- tetragonal Bi1 Fe1 O4 (#109), (110)-oriented surface, 7.3 Å thin film: PBEsol surface energy 0.50 J/m²
- wurtzite CdTe (P63mc), Hg substituting for Cd, 1 in 18: MS0 computed widest gap near the Fermi level 0.831 eV, computed gap between filled and empty levels 0.831 eV; vs lab value: CdTe (P63mc): band gap 1.47 eV (film, UV-Vis absorption)
- orthorhombic Ir2 Nb1 Sb2 Y1 (#31), (010)-oriented surface, 9.0 Å thin film: LDA (remark: doubtful: the gap is so narrow that the bands may be crossed or inverted) computed band gap 0.04 eV
- rhombohedral Au1 Ga1 Pd2 Sc4 (#166), (10-10)-oriented surface, 5.4 Å thin film: r2SCAN+SOC computed band gap 0.00 eV
- tetragonal Au3 Sb2 Sn1 (#139), (100)-oriented surface, 6.0 Å thin film: r2SCAN+SOC density of states within about 0.2 eV of the Fermi level 0.491 states/eV per atom
- monoclinic Al4 As8 Ga1 In3 (#8), neutral gallium on the arsenic site (site 2 of 8), 32-atom simulation cell: EV93 (remark: doubtful) net spin moment of the cell 0.228 μB, largest spin moment on one atom 0.034 μB
- cubic Pb3 Si2 Zn1 (#224): WC formation energy 0.40 eV per atom
- hexagonal CsAlF4 (P-62m), Sn substituting for Al, 1 in 6: HSE06 lattice constant a 9.691 Å, lattice constant c 3.858 Å, mean distance from the doped site to its 6 nearest neighbours 2.123 Å, change in volume per atom 6.531 %
- Hf3 S8 Te2 Zr2, niobium substitutional on zirconium (next to 6 S) in a sheet, substitution level 1/4: r2SCAN work function 5.19 eV
- tetragonal Al3 Co4 Ti1 (#139), neutral aluminum on the titanium site, 32-atom simulation cell: r2SCAN mean outward shift of the defect site's first shell of neighbours -0.017 Å, largest shift of a host atom 0.023 Å
- cubic Ba2 O6 Sn1 Ti1 (#225), potassium substitutional on barium, substitution level 1/8: r2SCAN substitution energy 4.74 eV
- Mg2AuAg (Fm-3m), (110) surface, 9.2 Å film: PBEsol computed band gap 0.00 eV
- orthorhombic Ag1 Au3 C8 K4 (#69): PBEsol energy of mixing from KAgC2 and KAuC2 in the P42/mmc structure -0.364 meV/atom
- monoclinic Y₂Se₃ (diyttrium triselenide) (#15), (010)-oriented surface, 18.0 Å thin film: HSE06 computed smallest direct gap 2.393 eV
- orthorhombic As2 In5 Sb3 (#44), (100)-oriented surface, 9.0 Å thin film: HISS electron affinity 3.71 eV
- monoclinic Au1 Bi1 Mg1 Te3 (#11), (010)-oriented surface, 8.8 Å thin film: PBEsol computed band gap 1.05 eV